orthorhombic SnSi₃O₈ [Fmm2]; DFT (LDA); atomic volume: 19.4 Å3/atom
rhombohedral Hf₂Ti₃N₅ [R-3m], -1% biaxial strain in the (0001) plane; PET-MAD-S 1.6 (machine-learned potential); atomic volume: 10.3 Å3/atom
tetragonal InScN₂ [P4/mmm]; RPBE; atomic volume: 12.6 Å3/atom
rhombohedral LiInTe₂ [R3m], +2% biaxial strain in the (0001) plane; PET-OMat-S+D3(BJ) (machine-learned potential); atomic volume: 32.4 Å3/atom
Ag2NiSn [Pm], +3.6% biaxial strain in the (001) plane; DFT (PBE); atomic volume: 18.1 Å3/atom
orthorhombic HfSiO₄ [Cmmm], -1.2% biaxial strain in the (001) plane; PET-MAD-S 1.6 (machine-learned potential); atomic volume: 9.9 Å3/atom [measured: unstrained HfSiO4 (I41/amd): volume 10.73 Å³/atom (diffraction)]
rhombohedral ScGaN₂ [R-3m], +1% biaxial strain in the (0001) plane; DFT (LDA); atomic volume: 10.3 Å3/atom
hexagonal WMoS₄ [P-6m2]; rev-vdW-DF2; atomic volume: 17.9 Å3/atom
Mn2Ag5O6 [P-31m]; PBE+U; atomic volume: 13.2 Å3/atom
antiperovskite Ca₃NSb; DFT (PBE); atomic volume: 23.2 Å3/atom [measured: volume 22.87 Å³/atom (diffraction)]
monoclinic Nb₂TiVO₈ [Cm], +1.5% uniaxial strain along [001]; DFT (LDA); atomic volume: 12.3 Å3/atom
SnSi2O6 [C2]; rigid-ion Morse (force field) (remark: doubtful: it relaxed to a cell whose proportions differ from the given one's by over 8%); atomic volume: 14.8 Å3/atom
SrAl2TiO6 [I-42m]; DFT (r2SCAN); atomic volume: 9.9 Å3/atom
monoclinic LaLuO₃ [C2/m], +2% uniaxial strain along [100]; DFT (r2SCAN); atomic volume: 14.8 Å3/atom
Sn3CO8 [P3m1]; MACE-MPA-0 (machine-learned potential); atomic volume: 23.1 Å3/atom
CuPt-type InAlP₂; r²SCAN+D3(BJ); atomic volume: 22.7 Å3/atom
rhombohedral Li₈SnO₆ [R-3], +1% biaxial strain in the (10-10) plane; rigid-ion Morse (force field); atomic volume: 9.0 Å3/atom [measured: unstrained Li8SnO6 (R-3): volume 8.77 Å³/atom (diffraction)]
trigonal TiGeSi₂O₈ [P3m1]; rigid-ion Morse (force field); atomic volume: 19.4 Å3/atom
Pb2ZrNbO6 [Fm-3m]; SevenNet-l3i5 (machine-learned potential); atomic volume: 14.4 Å3/atom
BaCaTi2O6 [P4/mmm]; rigid-ion Morse (force field); atomic volume: 12.1 Å3/atom
alpha-NaCoO₂; DFT (PBEsol); atomic volume: 9.3 Å3/atom
orthorhombic MnFe₂Co₂Ni₇ [Amm2]; DFT (PBEsol); atomic volume: 10.6 Å3/atom
monoclinic Mg₆SnZnSe₈ [C2/m], -2% biaxial strain in the (001) plane; DFT (PBE); atomic volume: 21.1 Å3/atom
cubic La₂CoSnO₆ [Fm-3m]; MACE-MPA-0 (machine-learned potential); atomic volume: 13.0 Å3/atom
hexagonal Mg2Ni [P6222]; SevenNet-l3i5 (machine-learned potential); atomic volume: 17.1 Å3/atom [measured: volume 17.25 Å³/atom (diffraction)]
trigonal WMo₂N₃ [P-3m1]; DFT (PBE); atomic volume: 10.1 Å3/atom
trigonal Sn₇Si₅ [P3m1], -2% biaxial strain in the (0001) plane; DFT (PBEsol); atomic volume: 27.5 Å3/atom
trigonal Sn₃N₄ [P31c], +1.2% uniaxial strain along [1-100]; SevenNet-l3i5 (machine-learned potential); atomic volume: 17.6 Å3/atom
hexagonal HfMo₂N₃ [P-6m2]; MACE-MPA-0 (machine-learned potential); atomic volume: 10.7 Å3/atom
trigonal SiNbN₂ [P3m1]; DFT (PBE); atomic volume: 11.1 Å3/atom
orthorhombic Co₃Ni₂Si₁₀ [Immm], +2% biaxial strain in the (001) plane; MACE-MPA-0 (machine-learned potential); atomic volume: 13.4 Å3/atom
15R-ZnS; PBE+D3(BJ); atomic volume: 19.6 Å3/atom [measured: volume 19.85 Å³/atom (15-layer polytype, diffraction)]